SevenNet-l3i5 (machine-learned potential) gives cubic Sr2Si (space group Fm-3m) a bulk modulus of 29 GPa. vdW-DF-C09 gives CuAu-I ordered As2GaIn (-0.75% (001) biaxial strain) an energy relative to the unstrained cell of 0.766 meV/atom and a mean in-plane stress, positive in tension of -0.638 GPa. vdW-DF-cx gives SrLaGaO4 (space group I4mm) (+0.75% biaxial strain in the (110) plane) an electron effective mass of 0.76 electron masses. DFT (PBEsol) gives Ge4NiPt2Zr (space group Pm) (-2% uniaxial deformation along [010]) a volume of 16 Å³ per atom. HSE06@PBE predicts that orthorhombic CaCl2 (space group Pnnm) has a calculated smallest direct gap of 7.240 eV. As measured, it has a band gap of 10.5 eV (single crystal, XPS and quantum yield). SevenNet-l3i5 (machine-learned potential) gives AlGaO3 (space group R-3c) a volume of 10 Å³ per atom. DFT (PBE) gives Ag2Au5 (space group R-3m) (-1.5% (0001) biaxial strain) a volume of 18 Å³ per atom. MS2 gives a free-standing 2D crystal of MoTe2 a hole mass (harmonic mean over directions) of 0.673 m_e. DFT (PBE) gives rock-salt BaSe (space group Fm-3m) (+0.8% biaxial strain in the (001) plane) (remark: without LO-TO splitting) a highest zone-center phonon of 104 cm⁻¹. As measured, unstrained BaSe (Fm-3m) has a highest zone-centre phonon of 100 cm⁻¹ (infrared reflection TO mode). DFT (PBE) predicts that B20 MnSi (space group P213) (-1.6% biaxial strain in the (001) plane) has a density of states within about 0.2 eV of the Fermi level of 0.630 states/eV per atom, a spin polarisation near the Fermi level of -43.02 % and a largest spin moment on one atom of 0.981 μB. Experiment gives unstrained MnSi (B20, P213) an ordered moment of 0.4 μB (for Mn, approximate, low-temperature helical phase). DFT (PBEsol) predicts that GeSiCSn (space group P3m1) (-3% biaxial strain in the (0001) plane) has a density of states within about 0.2 eV of the Fermi level of 0.108 states/eV per atom, an energy relative to the unstrained cell of 26.70 meV/atom and a mean in-plane stress, positive in tension of -7.978 GPa. DFT (PBE) predicts that In2TeS (space group R-3m) has a formation energy of -0.4 eV per atom.